compound, space group, system, theory, remark, highest zone-center phonon frequency [cm-1], experimental value
BiCrBr6 (bismuth chromium bromide), C2, -, rVV10, without LO-TO splitting, 247, -
ordered In0.6Ga0.4N, I-4m2, -, PBEsol, without LO-TO splitting, 623, -
ZrTiCoSi2, I-4m2, -, SevenNet-l3i5 (machine-learned potential), without LO-TO splitting, 449, -
Ba2SrRuSe6 (barium strontium ruthenium selenide), I4/m, -, MACE-MPA-0 (machine-learned potential), without LO-TO splitting, 182, -
Au2CdPbS3Te, Cm, -, PBEsol, without LO-TO splitting, 284, -
ordered Cd0.2Hg0.4Zn0.4Te, R3m, -, SevenNet-l3i5 (machine-learned potential), without LO-TO splitting, 167, -
Y-Sc-Zn-Al compound Y2ScZn6Al6, Fmmm, -, PET-OMat-S (machine-learned potential), without LO-TO splitting, 313, -
Ti-Ni compound Ti7Ni, Im-3m, -, HSE06, without LO-TO splitting, 232, -
C2H6O6, P21/c, at 3 GPa, HSE06+D3, without LO-TO splitting, 3184, "C2H6O6 (P21/c) at ambient pressure: highest zone-centre phonon = 3498 cm⁻¹ (295 K, polarized infrared reflectance)"
CdBiI (cadmium bismuth iodide), P2_1/m, -, LDA, without LO-TO splitting, 167, -
Zr-Cr-Au compound Zr2CrAu, P4/mmm, -, PBEsol, without LO-TO splitting, 226, -
Nb-Mn-Ag compound Nb3Mn2Ag, P4/mmm, -, PBEsol, without LO-TO splitting, 283, -
Sc3CuSiSe7, P63, -, PET-MAD-S 1.6+D3(BJ) (machine-learned potential), without LO-TO splitting, 431, -
CsMg2Cd2As3 (cesium magnesium cadmium arsenide), Pmmm, -, PET-MAD-S 1.6+D3(BJ) (machine-learned potential), without LO-TO splitting, 273, -
Ni-Ag-Sn compound Ni8AgSn3, P-6m2, -, PET-OMat-S (machine-learned potential), without LO-TO splitting, 251, -
HfSnPtSe6 (hafnium tin platinum selenide), R3, -, PET-OMat-S+D3(BJ) (machine-learned potential), doubtful: it relaxed to a cell whose proportions differ from the given one's by over 8%; without LO-TO splitting, 224, -
Mg3WN4, I-42m, -, MACE-MPA-0 (machine-learned potential), without LO-TO splitting, 847, -
Ta-Co-Ni compound TaCoNi2, P4/mmm, -, SevenNet-l3i5 (machine-learned potential), without LO-TO splitting, 282, -
Fe6AlGe2 (iron aluminum germanide), P-62m, -, MACE-MPA-0 (machine-learned potential), without LO-TO splitting, 355, -
Cd7S5SeTe, R3m, -, MACE-MPA-0 (machine-learned potential), without LO-TO splitting, 243, -
LaAu2BiS4 (lanthanum gold bismuth sulfide), P2/m, -, MACE-MPA-0 (machine-learned potential), doubtful: it relaxed to a cell whose proportions differ from the given one's by over 8%; without LO-TO splitting, 264, -
Ba2MgAs2 (barium magnesium arsenide), Ibam, -, PET-OMAD-S (machine-learned potential), without LO-TO splitting, 291, -
GaAl4N2As3, I-4m2, -, HSE06, without LO-TO splitting, 575, -
NaDySSe, R3m, -, SevenNet-0 (machine-learned potential), without LO-TO splitting, 233, -
Nb-Rh compound Nb2Rh, Fmmm, -, HSE06, without LO-TO splitting, 216, -
TiBiO3 (titanium bismuth oxide), Pm-3m, -, r²SCAN, without LO-TO splitting, 534, -
Ti-Mo compound Ti7Mo6, R-3m, -, SevenNet-l3i5 (machine-learned potential), without LO-TO splitting, 285, -
Ni-Au-In-Bi compound Ni3AuInBi, P-6m2, -, PBEsol, without LO-TO splitting, 192, -
FeCo3Pd, Imm2, -, EAM (force field), without LO-TO splitting, 279, -
Sr2GaSiAs, P21/m, -, PET-OMat-S (machine-learned potential), without LO-TO splitting, 271, -
NbTa2VC3 (niobium tantalum vanadium carbide), R3m, -, PET-OMat-S (machine-learned potential), without LO-TO splitting, 692, -
C30H36Br2N2O4, P-1, under 0.5 GPa, rVV10, doubtful: the cell isn't fully relaxed; without LO-TO splitting, 3126, -